| Crystal | Space group | System | Theory | Remark | Result | lab value |
|---|---|---|---|---|---|---|
| KBrF6 (11-20) surface | R-3m | 7.7 Å film | DFT (PBEsol) | - | theoretical direct band gap 3.961 eV | - |
| Nb2Zn3Ga | R-3m | Zr substituting for Nb, 1 in 8 | DFT (PBEsol) | - | DOS within ~0.4 eV of EF 0.480 states/eV per atom | - |
| MnFe2Ga (010) surface | Immm | 8.0 Å film | DFT (PBEsol) | - | total magnetic moment per atom 1.67 μ_B/atom | - |
| Sr2PtNi3Sb4 | P-4m2 | neutral antimony monovacancy (site 2 of 3), 30-atom cell | HSE06 hybrid DFT | - | DOS within ~0.4 eV of EF 0.419 states/eV per atom | - |
| Y8Ag2Ga | - | (100)-oriented film, about 8 Å thick (on the ordered crystal's own axes), with Cu for the outermost Ag | DFT-LDA | - | DOS within ~0.2 eV of EF 1.155 states/eV per atom | - |
| GaSn2Bi (110) surface | I-42d | 6.8 Å film | r2SCAN meta-GGA | - | DOS within ~0.2 eV of EF 0.217 states/eV per atom | - |
| BaSn2Te3 | C2/c | - | DFT (PBEsol) | - | B0 30 GPa | - |
| A15 Nb3Si | Pm-3n | rhenium atom occupying a niobium lattice site, 1 in 24 | SCAN+rVV10 | - | DOS within ~0.4 eV of EF 0.930 states/eV per atom | - |
| Ba8Pt5 | Amm2 | neutral Ba vacancy (9-fold site), 26-atom cell, Pt-rich | r2SCAN meta-GGA | - | defect formation energy 0.26 eV | - |
| Co2PdAl3 | P4/mmm | neutral palladium monovacancy, 24-atom cell | r2SCAN meta-GGA | - | largest atomic shift in the host crystal 0.028 Å | - |
| SrAuZn3 (100) surface | I4mm | 8.5 Å film | HISS | - | work function 3.36 eV | - |
| HfZr2NbZn8 | Cm | neutral zirconium monovacancy (next to 1 Hf, 12 Zn and 3 Zr), 36-atom cell | r2SCAN meta-GGA | - | mean outward displacement of first-shell atoms from the defect site -0.015 Å; largest atomic shift in the host crystal 0.238 Å | - |
| YGa3 | Pm-3m | La substituting for Y, 1 in 8 | r2SCAN meta-GGA | - | energy of substitution 0.39 eV | - |
| HfZr2Se3Te3 | Cm | two-dimensional crystal, 2 layers | r2SCAN+D3(BJ) | - | average nearest-neighbor distance ⟨dNN⟩ 2.744 Å; vertical height h between the lowest and highest atoms 10.30 Å; average spacing between adjacent layers 6.609 Å | - |
| hexagonal WO3 | P6/mmm | copper atom occupying a tungsten lattice site, 11.1% Cu | HSE06 hybrid DFT | - | theoretical largest eigenvalue gap in the neighborhood of the Fermi level 0.485 eV; theoretical HOMO-LUMO gap 0.000 eV; total spin magnetic moment of the cell 5 Bohr magnetons; largest single-site spin moment (m_max) 1.236 Bohr magnetons | WO3 (P6/mmm): band gap = 2.81 eV (nanostructure, UV-vis diffuse reflectance) |
| Fe | - | (0001)-oriented film, about 8 Å thick, with In for the outermost Fe | HSE06 hybrid DFT | - | DOS within ~0.2 eV of EF 0.323 states/eV per atom; spin polarisation near the Fermi level -25.08 %; largest single-site spin moment (m_max) 2.853 Bohr magnetons | - |
| Ca2SiS4 (010) surface | Fddd | 11.9 Å film | BLYP | - | theoretical electronic band gap 2.66 eV | - |
| BaZnGe3 | I4mm | (100) surface, 9.4 Å film | r2SCAN meta-GGA | doubtful | DOS within ~0.2 eV of EF 0.379 states/eV per atom | - |
| SnGe4 | I4_1/a | indium atom occupying a tin lattice site, 1 in 6 | r2SCAN meta-GGA | - | energy of substitution 0.29 eV | - |
| AlB3As4 (11-20) surface | R3m | 5.2 Å film | r2SCAN meta-GGA | - | DOS within ~0.2 eV of EF 0.325 states/eV per atom | - |
| CaAgCuSi2 (100) surface | I-4m2 | 6.2 Å film | PET-OMat-S (machine-learned potential) | - | E_surf 1.01 J m⁻² | - |
| V4CoNi4 | I4/mmm | - | PET-OMat-S (machine-learned potential) | - | Debye temperature from elastic constants 407.3 K | - |
| Ni3In4 (001) surface | C2/m | 14.7 Å film | BLYP | - | work function 3.59 eV | - |
| ZrNi6Sb | P4/mmm | - | r2SCAN meta-GGA | - | volume per atom 12.7 Å³/atom | - |